{"compound": "BaNb2O6", "space_group": "P-31m", "measured": "BaNb2O6 (C2221): band gap = 3.77 eV (powder, diffuse reflectance)", "method": "G0W0 with the Bethe-Salpeter equation (from r2SCAN)", "remark": "estimated for the indirect exciton, with the direct one at 4.66 eV", "calculated optical gap by G0W0 and the Bethe-Salpeter equation [eV]": 4.39}
{"compound": "Sr4LaBiSe4", "space_group": "No. 87", "method": "hybrid DFT (HSE06)", "calculated least direct gap [eV]": 1.27, "calculated band gap with spin-orbit coupling [eV]": 0.97}
{"compound": "PaVO5", "space_group": "No. 62", "method": "r2SCAN+rVV10", "net moment [μB per atom]": 0.0}
{"compound": "Au2SiS3", "space_group": "P-1", "method": "r2SCAN+rVV10", "volume [Å³ per atom]": 25}
{"compound": "Bi3SbO8", "space_group": "P-1", "method": "DFT (r2SCAN)", "density [g/cm³]": 8.84, "energy above competing phases [meV/atom]": 4, "cohesive energy [eV/atom]": 3.95}
{"compound": "LaTc4Ge2", "space_group": "Cmmm", "method": "DFT (r2SCAN)", "bulk modulus [GPa]": 153}
{"compound": "Li7Mg8Zn18Ga7O40", "space_group": "P1", "method": "DFT (r2SCAN)", "energy of formation [eV per atom]": -2.1}
{"compound": "ScVCo2Bi2", "space_group": "No. 122", "method": "DFT (r2SCAN)", "net moment [μB per atom]": 0.0}
{"compound": "Ag6SiO4(SO4)", "space_group": "No. 141", "method": "DFT (r2SCAN)", "density [g/cm³]": 6.39, "energy above competing phases [meV/atom]": -21, "cohesive energy [eV/atom]": 4.05}
{"compound": "Cs5Ge3", "space_group": "C2", "method": "DFT (r2SCAN)", "volume [Å³ per atom]": 60}
{"compound": "Li3CuS2", "space_group": "Ibam", "method": "hybrid DFT (HSE06)", "calculated band gap [eV]": 3.1}
{"compound": "hexagonal PuGa3", "method": "DFT (r2SCAN)", "volume [Å³ per atom]": 19}
{"compound": "YHfTe4", "space_group": "No. 10", "method": "r2SCAN+rVV10", "energy of formation [eV per atom]": -1.1}
{"compound": "dibarium trisilicate", "space_group": "No. 14", "method": "DFT (r2SCAN)", "hole self-trapping energy [eV]": 1.21, "depth of the self-trapped hole's level [eV]": 2.69, "depth of the level of a hole self-trapped on O [eV]": 2.69}
{"compound": "lithium indium oxide", "space_group": "No. 166", "method": "DFT (r2SCAN)", "bulk modulus [GPa]": 106}
{"compound": "Li3Zn2FeO6", "space_group": "No. 12", "method": "r2SCAN+U", "calculated least direct gap [eV]": 1.08}
{"compound": "beta-lead dioxide", "measured": "optical gap = 1.7 eV (β)", "method": "hybrid DFT (HSE06)", "calculated band gap [eV]": 0.3}
{"compound": "(10-11)-oriented 8H-silicon carbide surface", "space_group": "No. 186", "measured": "SiC (phase not stated): mean surface energy = 2.8 J/m² (ceramic)", "method": "r2SCAN+rVV10", "remark": "may be polar", "surface energy [J/m²]": 3.9}
{"compound": "Li2LaMg12InS16", "space_group": "No. 123", "method": "DFT (r2SCAN)", "density [g/cm³]": 3.03, "cohesive energy [eV/atom]": 4.04}
{"compound": "Ga2Ta3W3N9", "space_group": "No. 157", "method": "DFT (r2SCAN)", "net moment [μB per atom]": 0.0}
{"compound": "RuTa4Te4", "space_group": "No. 124", "method": "DFT (r2SCAN)", "calculated band gap [eV]": 0.0}
{"compound": "Sc7Al9O24", "space_group": "No. 8", "method": "DFT (r2SCAN)", "shear modulus [GPa]": 126, "Young's modulus [GPa]": 318}
{"compound": "Li2BaGeS4", "space_group": "No. 121", "method": "DFT (r2SCAN)", "volume [Å³ per atom]": 23}
{"compound": "Zr16N17", "space_group": "R-3m", "method": "DFT (r2SCAN)", "calculated band gap [eV]": 0.0}